Calculated properties

We ran evGW0@r2SCAN on BaBO3 (P1) (at 1.5 GPa) and found that its computed lowest direct band-gap energy E_dir is 6.519 eV.
We ran v2-sregTM on Sc2CF2 MXene (No. 164) (at the lattice parameters of In2CF2) and found that its computed lowest direct band-gap energy E_dir is 1.690 eV.
When YPd2Al (No. 194) (at a pressure of 3 GPa) is calculated with DFT-PBEsol, the computed bandgap energy is 0.0 eV.
We ran DFT-PBEsol on YMgLaAg (No. 216) (remark: without LO-TO splitting) and found that its highest Γ-point phonon frequency is 216 1/cm.
We ran r2SCAN+D3(BJ) on La2Te2S (No. 166) and found that its atomic volume is 36 Å³ per atom.
We ran DFT (LDA) on Ta3VRh4 (No. 139) (remark: doubtful: it includes the strain energy of another functional's geometry) and found that its ΔH_f is -0.4 eV/atom.
When TeSeO6 (No. 148) (superlattice with 1/1 periodicity) is calculated with r2SCAN+rVV10, the hole eff. mass (directional harmonic avg.) is 2.107 mₑ.
When Ti2Ru3RhAl2 (I-4m2) is calculated with PET-MAD-S 1.6 (machine-learned potential), the ΔH_f is -0.9 eV/atom.
When ordered Mg0.4Zn0.6S0.2Te0.8 (No. 160) is calculated with MACE-MPA-0+D3(BJ) (machine-learned potential), the min. optical phonon freq. at Γ (imag. as negative) is 27.00 1/cm.
When HgI2Br (No. 1) is calculated with PET-MAD-S 1.6+D3(BJ) (machine-learned potential), the Voigt–Reuss–Hill shear modulus is 5.26 GPa, the E_Hill is 13.51 GPa, the max. Γ phonon freq. (computed cell) is 230.2 1/cm and the Poisson's ratio ν_H in the Hill approximation is 0.285.
We ran DFT-PBEsol on TaTiSiC3 (No. 156) and found that its ΔH_f is 0.0 eV/atom.
We ran DFT (LDA) on ZnPSe (No. 31) (remark: doubtful: it includes the strain energy of another functional's geometry) and found that its ΔH_f is -0.1 eV/atom.
When TaRu2Al3 (P4mm) is calculated with rSCAN, the density of states within about 0.2 eV of the Fermi energy is 0.330 states/eV per atom.
When Rh2ZnIn (P4/mmm) is calculated with DFT-HSE06, the C13 is 136.1 GPa, the C33 is 272.9 GPa, the C44 is 98.48 GPa, the Poisson's ratio ν_H in the Hill approximation is 0.297, the polycrystalline longitudinal sound velocity is 5.203 km/s and the isotropic aggregate V_S is 2.797 km/s.
We ran EAM (force field) on AgCu8 (No. 139) (biaxial ε_∥ = +1.6%, (001) plane) and found that its min. optical phonon freq. at Γ (imag. as negative) is 59.43 1/cm.
When TiRuV2N4 (P3m1) is calculated with DFT-HSE06, the computed bandgap energy is 0.0 eV.
When ordered GaAs0.875Sb0.125 (No. 115) is calculated with DFT-r2SCAN, the min. optical phonon freq. at Γ (imag. as negative) is 68.29 1/cm, the direction-averaged lattice contribution to the thermal conductivity at 300 K is 27.85 W m-1 K-1, the lattice thermal conductivity perpendicular to the c axis at 300 K is 27.70 W m-1 K-1, the lattice thermal conductivity in the c direction at 300 K is 28.14 W m-1 K-1 and the directionally averaged lattice thermal conductivity at 300 K without isotope scattering is 28.38 W m-1 K-1.
When LiFe2IO6 (No. 146) is calculated with CAM-B3LYP, the atomic volume is 12 Å³ per atom.
When MgZn2STeSe (No. 5) is calculated with PET-MAD-S 1.6 (machine-learned potential), the ΔH_f is -1.0 eV/atom.
When Sn2Ge4SiC (Fmm2) is calculated with SevenNet-l3i5 (machine-learned potential), the bulk modulus B is 67 GPa.
We ran GW (G0W0 from HSE06) on AgHgBiF6 (No. 143) and found that its computed bandgap energy is 5.0 eV.
We ran DFT-r2SCAN on Ba2BiSbO2Te3 (No. 8) and found that its ⟨d_NN⟩ for Bi is 2.114 Å and its ⟨d_NN⟩ for Sb is 1.965 Å.
When sodium lutetium sulfide (No. 166) is calculated with DFT-r2SCAN, the atomic volume is 22 Å³ per atom. Measurements on NaLuS2 (R-3m) find a volume of 21.69 Å³/atom (300 K, diffraction).
When InAl3N3As (No. 160) (+1.5% biaxial strain in (0001), no Poisson relaxation) is calculated with DFT-r2SCAN, the mean nearest-neighbour (NN) spacing is 2.014 Å, the shortest Al–X distance (X in the first shell) is 1.859 Å and the longest Al–neighbour distance in the first coordination sphere is 2.054 Å.